First-principles data

HSE06@PBE run on (11-20) wurtzite AlSb surface, 10.9 Å film finished: calculated band-gap energy = 1.6 eV; vs lab value: bulk AlSb (sphalerite, F-43m): band gap = 1.6 eV (298 K)
r²SCAN run on HfWO4 (Cmmm), (100) surface, 10.2 Å film finished: calculated band-gap energy = 0.0 eV
PBE run on HfZr3O8 (No. 1) finished: calculated band-gap energy = 3.9 eV
HSE06@PBE run on Sn5ZnO6 (No. 6), two-dimensional structure, 2 layers finished: calculated band-gap energy = 1.8 eV
PBE+D3 run on MgHgZnTe3 (No. 156) finished: calculated band-gap energy = 0.4 eV
PBE run on (11-20) ScAlN2 surface (No. 160), 9.8 Å film finished: calculated band-gap energy = 1.9 eV
HSE06@PBE run on (11-20) SnGe2SeTe2 surface (No. 156), 4.2 Å film finished: calculated band-gap energy = 1.4 eV
PBE run on Ga3Al2PSb4 (No. 8) (remark: doubtful: the gap is so narrow that the bands may be crossed or inverted) finished: calculated band-gap energy = 0.1 eV
r2SCAN+rVV10 run on BN (No. 187) finished: calculated band-gap energy = 4.9 eV; vs lab value: optical gap = 6.04 eV (deep-UV cryogenic micro-photoluminescence of the exciton)
PBE run on TiGe2O6 (No. 21) finished: calculated band-gap energy = 4.0 eV
PBE run on (11-20) MgHgSeTe surface (No. 160), 6.7 Å film finished: calculated band-gap energy = 1.7 eV
LDA run on MgMnGe, slab model of the (001) surface, about 13 Å thick finished: calculated band-gap energy = 0.0 eV
optB88-vdW run on sudovikovite (PtSe2), two-dimensional structure, 1 layer finished: calculated band-gap energy = 1.3 eV; vs lab value: PtSe2 (1T trilayer, P-3m1): band gap = 0.0 eV (few layers, film, 3 layers, 20 K, scanning tunneling spectroscopy)
HSE06@PBE run on antiperovskite K3AuO finished: calculated band-gap energy = 1.8 eV
AM05 run on rock-salt BaTe (Fm-3m), (110) surface, 19.7 Å film finished: calculated band-gap energy = 1.2 eV
PBE run on (11-20) HfMoFe2Sb2 surface (No. 160), 6.3 Å film (remark: doubtful) finished: calculated band-gap energy = 0.0 eV